Calculations on the (001) surface of W2MoSi6 (C222) (19.9 Å film) with vdW-DF yield a calculated energy band gap of 0.0 eV. As measured, bulk SnS (alpha-SnS, orthorhombic Pnma) has a band gap of 1.05 eV. With PBE0@PBE, we obtain for SnS (010) (Pnma, #62) (slab thickness = 4.0 Å) a calculated energy band gap of 2.5 eV. With PBE, we obtain for NaLaGa8 (C2/m) a calculated energy band gap of 0.0 eV. Calculations on Ag₈S₃O (F4̄3m, #216) with r²SCAN0+D4 yield a calculated energy band gap of 3.2 eV. Calculations on an atomically thin sheet of BiI₃ with PBE0@PBE yield a calculated energy band gap of 4.0 eV. With HSE06@PBE, we obtain for a film, in (010) orientation, of AlGa₂AsSb₂ (~9 Å thick ({100} of the parent tetragonal lattice), outermost As replaced by P) a calculated energy band gap of 1.3 eV. With vdW-DF-cx, we obtain for In₃Ag₂Au₃Pd₄ (010) (Imm2, #44) (slab thickness = 6.3 Å) a calculated energy band gap of 0.0 eV. Calculations on CuPt-ordered AlGaAs₂ (112̄0) (slab thickness = 10.1 Å) with r2SCAN yield a calculated energy band gap of 1.1 eV. When CdSe (F-43m) is measured, the band gap is 1.7 eV (sphalerite, 300 K, direct). Calculations on zinc-blende CdSe (F-43m) with HSE06@PBE yield a calculated energy band gap of 1.4 eV. In the lab, bulk GaLiO2 (orthorhombic, Pna21) shows a band gap of 5.6 eV. With PBE, we obtain for alpha-GaLiO₂ (112̄0) (slab thickness = 5.8 Å) a calculated energy band gap of 2.6 eV. With r²SCAN+rVV10, we obtain for a sheet of PbBrI (R3m) (1 layer) a calculated energy band gap of 3.1 eV. Calculations on a sheet of SnGeS2 (P21/m) (2 layers) with HSE06@PBE yield a calculated energy band gap of 1.2 eV. With rev-vdW-DF2, we obtain for a sheet of FeSe (P4/nmm) (3 layers) (remark: doubtful) a calculated energy band gap of 0.0 eV. Calculations on an atomically thin sheet of BiLiCl₄ (C2/m, #12) (number of layers: 1) with PBE0@PBE yield a calculated energy band gap of 4.6 eV. In the lab, bulk GeBiSbTe4 (trigonal, R-3m) shows a band gap of 0.2 eV. Calculations on an atomically thin sheet of GeBiSbTe₄ (R3m, #160) (2 ML) with r²SCAN+rVV10 (remark: doubtful: so small a gap may close between the k-points) yield a calculated energy band gap of 0.1 eV. In the lab, SnO2 (P42/mnm) shows a band gap of 3.6 eV (0 K). Calculations on rutile SnO₂ with PBE+D3(BJ) yield a calculated energy band gap of 0.7 eV.